{"compound": "titanium niobium vanadium nitride (TiNbVN3)", "space_group": "Imm2", "system": "strained +3.38% in shear between [100] and [001]", "method": "PET-OMat-S (machine-learned potential)", "elastic strain energy [meV/atom]": 6.374, "shear stress [GPa]": 6.009}
{"compound": "TaNbCN", "space_group": "P3m1", "system": "on the lattice of TaMoCN", "method": "r²SCAN", "N(E) within ~0.4 eV of E_F [states/eV per atom]": 0.443}
{"compound": "Cr2TiS4", "space_group": "C2/m", "system": "+1% uniaxial strain along [001]", "method": "SevenNet-0 (machine-learned potential)", "elastic strain energy [meV/atom]": 0.515, "uniaxial normal stress (compression negative) [GPa]": 0.990}
{"compound": "Sn2GeMgO4", "system": "2D sheet, uniaxial strain of +1.6% parallel to the shortest primitive vector", "method": "GGA-PBEsol", "in-plane transverse strain [%]": -1.429}
{"compound": "Ag-Cu-Ni-Sn compound Ag3Cu2NiSn2", "space_group": "Pm", "method": "PET-OMat-S (machine-learned potential)", "enthalpy of formation [eV atom⁻¹]": 0.0}
{"compound": "zirconium bismuth phosphide (Zr5Bi3P)", "space_group": "P63/mcm", "method": "MACE-MPA-0 (machine-learned potential)", "polycrystalline shear modulus in the Voigt-Reuss-Hill approximation [GPa]": 65.35, "E_VRH [GPa]": 162.2, "C11 [GPa]": 207.3, "C12 [GPa]": 72.61, "C13 [GPa]": 61.78, "C33 [GPa]": 148.8}
{"compound": "cerium zinc copper oxide (CeZnCuO4)", "space_group": "I4mm", "system": "cell parameters taken from CeCdCuO4", "method": "GGA-PBEsol", "N(E) within ~0.2 eV of E_F [states/eV per atom]": 0.172}
{"compound": "cesium thallium hydride (CsTlH2)", "space_group": "R-3m", "method": "DFT-LDA", "N(E) within ~0.2 eV of E_F [states/eV per atom]": 0.184, "mean Fermi speed [10⁵ m/s]": 6.170}
{"compound": "molybdenum hydride (MoH)", "space_group": "P42/mmc", "system": "cell parameters taken from TiH", "method": "WC", "N(E) within ~0.2 eV of E_F [states/eV per atom]": 0.674, "mean Fermi speed [10⁵ m/s]": 4.337}
{"compound": "2H-aluminum nitride", "system": "strained +1.12% in shear between [1-100] and [0001]", "lab value": "unstrained AlN (P63mc): electronic permittivity 4.6, refractive index 2.1", "method": "GGA-PBEsol", "lowest ω_opt(Γ) (< 0 if imaginary) [1/cm]": 235.5, "mean electronic dielectric constant ε_∞": 4.564, "zero-frequency electronic refractive index (directional average)": 2.136}
{"compound": "tetragonal barium peroxide", "system": "-1.5% uniaxial deformation along [110]", "method": "HSE06@PBE", "calculated E_g^dir [eV]": 3.914}
{"compound": "Bi3InS3Se3", "space_group": "R3m", "system": "(001)-plane biaxial strain: +2%", "method": "PBE0", "remark": "doubtful: the step to a band edge, which was taken from another method's bands, may not hold here", "calculated bandgap [eV]": 1.4}
{"compound": "ordered Mg0.2Zn0.8O", "space_group": "R3m", "method": "GGA-PBEsol", "a [angstrom]": 3.228, "unit-cell edge length c [angstrom]": 39.39, "mass density [g/cc]": 5.127, "average nearest-neighbour interatomic distance [angstrom]": 1.972}
{"compound": "ordered Hf0.75Zr0.25Se2", "system": "2D sheet, uniaxial strain of +3% parallel to the shortest primitive vector", "method": "GGA-PBE", "electron affinity [eV]": 5.0}
{"compound": "La-Pt compound LaPt", "space_group": "Cmcm", "method": "GGA-PBEsol", "N(E) within ~0.2 eV of E_F [states/eV per atom]": 0.733, "mean Fermi speed [10⁵ m/s]": 5.468}
{"compound": "manganese vanadium oxide (MnVO4)", "space_group": "Imma", "method": "PBE+U", "highest spin magnetic moment among all atomic sites [μB]": 3.820}
{"compound": "EuZnAlP2", "space_group": "P2/m", "method": "GGA-PBE", "total magnetic moment per atom [μB/atom]": 1.4}
{"compound": "Sr-Pd-Ga compound SrPd2Ga2", "space_group": "I4/mmm", "method": "MS2", "enthalpy of formation [eV atom⁻¹]": -0.7}
{"compound": "ordered InP0.25As0.75", "space_group": "R3m", "method": "r²SCAN", "average volume per atom [Å³/atom]": 28}
{"compound": "rock-salt ScN", "space_group": "Fm-3m", "lab value": "Debye temperature 721 K", "method": "PET-OMat-S (machine-learned potential)", "longitudinal sound velocity v_l (polycrystalline) [km/s]": 9.698, "aggregate shear-wave velocity V_S [km/s]": 5.993, "Debye temperature from elastic wave velocities [K]": 871.1}
{"compound": "Al2SbAs", "space_group": "P-4m2", "method": "GGA-PBE", "hole eff. mass (directional harmonic avg.) [m₀]": 0.177, "polycrystalline shear modulus in the Voigt-Reuss-Hill approximation [GPa]": 33.55, "E_VRH [GPa]": 84.10, "C11 [GPa]": 107.7, "C12 [GPa]": 21.71}
{"compound": "Ca2ZnO2Cl2", "space_group": "I4/mmm", "method": "MACE-MPA-0 (machine-learned potential)", "polycrystalline shear modulus in the Voigt-Reuss-Hill approximation [GPa]": 29.00, "E_VRH [GPa]": 75.59, "C11 [GPa]": 135.4, "C12 [GPa]": 83.51, "C13 [GPa]": 40.93, "C33 [GPa]": 58.13}
{"compound": "CdZn4Se5", "space_group": "I-4m2", "method": "PBE+D3", "remark": "doubtful: it includes the strain energy of another functional's geometry", "enthalpy of formation [eV atom⁻¹]": -0.7}
{"compound": "ordered Ga1.5Al0.5O3", "space_group": "R3", "method": "GGA-PBE", "electron band mass [m₀]": 0.26}
{"compound": "InAuB2C2", "space_group": "P-3m1", "method": "r2SCAN+rVV10", "calculated bandgap [eV]": 0.0}
{"compound": "V-Co-Ni compound V6CoNi", "space_group": "Pm-3", "system": "+1% uniaxial deformation along [001]", "method": "GGA-PBEsol", "average volume per atom [Å³/atom]": 12}
{"compound": "B2NP", "space_group": "P3m1", "method": "HSE", "calculated E_g^dir [eV]": 1.842}
{"compound": "Ta2Ru2Ni3Si8", "space_group": "R3m", "system": "+1.5% biaxial strain in the (0001) plane", "method": "GGA-PBEsol", "strain perpendicular to the (0001) plane [%]": -1.629}
{"compound": "tin silicide (SnSi2)", "space_group": "P-3m1", "system": "cell parameters taken from GeSi2", "method": "PET-OMAD-S (machine-learned potential)", "bulk modulus [GPa]": 128}
{"compound": "Sb4P3Cl3", "space_group": "Cm", "method": "GGA-PBE", "mass density [g/cc]": 3.840, "average nearest-neighbour interatomic distance [angstrom]": 2.465, "a [angstrom]": 18.94, "lattice constant b [angstrom]": 3.751, "unit-cell edge length c [angstrom]": 9.195, "angle β between the conventional lattice vectors a and c [degrees]": 114.7}
{"compound": "lanthanum titanium aluminum oxide (LaTiAl2O6)", "space_group": "P-3m1", "method": "SevenNet-0 (machine-learned potential)", "polycrystalline shear modulus in the Voigt-Reuss-Hill approximation [GPa]": 60.92, "E_VRH [GPa]": 162.0, "C11 [GPa]": 190.2, "C12 [GPa]": 105.0, "C13 [GPa]": 160.1, "C33 [GPa]": 303.4}
{"compound": "molybdenum (Mo)", "space_group": "Im-3m", "lab value": "volume 15.58 Å³/atom (diffraction)", "method": "GGA-PBE", "average volume per atom [Å³/atom]": 16}